At the r²SCAN+rVV10 level, Bi₃Sr₄ (space group I4̄3d, No. 220) shows an atomic volume of 36.8 Å³ per atom. In the lab, it shows a volume of 36.81 Å³/atom (diffraction).
According to r2SCAN, CaBN (space group I4/mmm) has an atomic volume of 13.9 Å³ per atom.
At the r2SCAN level, Ba₄RbB₃N₆ (space group Im3̄m, No. 229) shows an atomic volume of 19.3 Å³ per atom.
According to r²SCAN+rVV10, CdNO₃Br (space group P1, No. 1) has an atomic volume of 15.9 Å³ per atom.
At the r2SCAN level, Ga₃V₂Nb₃H (space group P6₃/mcm, No. 193) shows an atomic volume of 14.1 Å³ per atom.
According to r²SCAN+rVV10, Ni₂H₃AsO₆ (space group Cm, No. 8) has an atomic volume of 8.6 Å³ per atom.
According to PBE, PtSrS₂ (space group C2/m, No. 12) has an atomic volume of 24.5 Å³ per atom.
At the HSE06+D3 level, Li₆NBr₃ (space group R3̄, No. 148) shows an atomic volume of 16.2 Å³ per atom. Measurements on Li6NBr3 (Fm-3m) find a volume of 17.59 Å³/atom (diffraction).
At the r²SCAN+rVV10 level, Cu₄NiY (space group P6̄m2, No. 187) shows an atomic volume of 14.0 Å³ per atom.
At the r²SCANh level, CaHgO2 (space group R-3m) shows an atomic volume of 17.2 Å³ per atom.
At the r2SCAN level, V₂O₁₁S₂ (space group P2₁/c, No. 14) shows an atomic volume of 13.7 Å³ per atom. In the lab, it shows a volume of 13.47 Å³/atom (diffraction).
According to HSE06, Rb2AgPdCl5 (space group I4mm) has an atomic volume of 31.2 Å³ per atom.